DFT results

With DFT-PBEsol, we obtain for tetragonal BiY2O2 in I4/mmm a mass per unit volume of 7.08 g/cc, a formation energy with respect to competing phases of -80 meV atom⁻¹ and a total density of states (TDOS) at E_F of 0.12 per eV per atom.
Calculations on TaV2C in Cmcm with phonons alone in r2SCAN, at 300 K yield an electron mean free path λ at 300 K (r2SCAN) of 10.5 nm.
With anisotropic Eliashberg theory in r2SCAN, we obtain for orthorhombic In4PdCa in Cmcm an anisotropic Eliashberg T_c (r2SCAN, with any spin-orbit correction) of 0.1 K.
With r2SCAN+rVV10, we obtain for triclinic ordered GeSe0.75S0.25 in P-1 a κ_L along the highest-κ direction at 300 K (r2SCAN, BTE) of 7.07 W/mK.
Calculations on hexagonal GaFe3Ta2 in P63/mmc (j: 1.8, double counting: fixed, bands: r2scan, kelvin: 600) with r2SCAN+DMFT at 600 K with J = 1.8 eV and a fixed double counting yield a relative change in resistivity for a tenfold reduction in the assumed scattering rate of 0.00 %, a thermoelectric power factor S²σ of the paramagnetic phase at 600 K from DMFT of 0.0 μW/(cm K²) and a paramagnetic-state electron thermal conductivity at 600 K from dynamical mean-field theory of 9.3 W/mK.
Experiment gives CeSiO4 (I41/amd) a volume of 12.49 Å³/atom (diffraction). Calculations on CeSiO4 in I41/amd with r2SCAN0 yield a volume per atom of 12 Å^3/atom.
With Boltzmann equation in the hybrid HSE06, we obtain for Ag2HgGeSe4 in I-42m a mean relative phonon linewidth at 300 K (BTE, HSE06) of 8.24 %.
With r2SCAN+U, we obtain for monoclinic MnCoBi2O6 in C2/c a magnetic moment per atom of 0.6 Bohr magnetons per atom.
With DFT-r2SCAN, we obtain for orthorhombic Co2Ge3O8 in Pmn21 a magnetic moment per atom of 0.0 Bohr magnetons per atom.
With Boltzmann equation in r2SCAN+U, we obtain for orthorhombic NiHo2BaO5 in Immm (temperature: 300) (remark: without scattering by spins) an average lattice thermal conductivity at 300 K (r2SCAN+U) of 3.47 W/mK, a r2SCAN+U BTE phonon thermal conductivity κ_ph in the direction of poorest heat conduction at 300 K of 2.78 W/mK and a ratio of maximum to minimum directional lattice thermal conductivity at 300 K from the Boltzmann transport equation with r2SCAN+U of 1.46.
With DFT-HSE06, we obtain for monoclinic In3SbS6 in P21/m a HSE06 Fermi surface complexity factor for electrons of 1.6, a HSE06 electron effective mass along the lightest direction of 0.20 m0, a HSE06 electron effective mass along the heaviest direction of 1.87 m0, a minimum vertical separation between the two lowest conduction bands near the CBM (HSE06) of 0.27 eV, an assured N_v*K* for electrons (HSE06) of 1.6 and an assured electron density-of-states effective mass (HSE06) of 0.51 m0.
With r2SCANh, we obtain for monoclinic mercury tungstate in C2/c a high-frequency dielectric constant of 4.43, a lowest optical phonon frequency ω_opt(Γ) of 59 cm⁻¹ and a highest Γ-point phonon frequency including LO–TO splitting of 978 cm⁻¹.
With DFT-r2SCAN, we obtain for skutterudite Rh2Ge3S3 a κ_lat along the a axis at 300 K from the phonon Boltzmann equation in r2SCAN of 12.36 W/mK, a b-axis lattice thermal conductivity at 300 K from the Boltzmann transport equation with r2SCAN of 12.36 W/mK, a c-axis lattice thermal conductivity at 300 K from the Boltzmann transport equation with r2SCAN of 12.64 W/mK, a Λ_50 at 300 K (phonon BTE, r2SCAN) of 194.1 nm, a direction-averaged phonon thermal conductivity of the isotopically pure crystal at 300 K from the Boltzmann transport equation with r2SCAN of 12.64 W/mK and a 4-phonon to total scattering rate ratio for heat-carrying modes (phonon BTE, r2SCAN, 300 K) of 2.0 %.
With r2SCAN+rVV10, we obtain for KBaAg2Te4 in I4mm (anion: Te) a hydrolysis reaction energy ΔE for H2Te generation of 0.50 eV per H₂O.
With DFT-r2SCAN, we obtain for orthorhombic Co2Sc3Si3 in Cmcm a B_0 of 126 GPa.
With r2SCAN+U+rVV10, we obtain for hexagonal FeN3O3Cl in P63mc a shear modulus of 5 GPa and a tensile modulus of 13 GPa.